At the HSE06 level, triclinic BiNbO4 shows a volume of 13.8 Å³ per atom. In the lab, it shows a volume of 13.55 Å³/atom (diffraction).

At the r2SCAN+rVV10 level, Zr3HgO (space group Pm-3m) (remark: the magnetic order is undecided) shows a largest atomic moment of 0.20 μB, a magnetisation of 0.00 T, a size of the spin polarisation at Fermi level of 0.00 % and a lead of parallel spins over the best other order of -12 meV per magnetic atom.

According to r2SCAN, In3AlP4 (space group I-42m) (temperature: 300) has a lattice thermal conductivity along c at 300 K by the Boltzmann equation in r2SCAN of 33.77 W/(m K).

According to r2SCAN, Cu2MnTe3 (space group P21/m) has a volume of 24.6 Å³ per atom.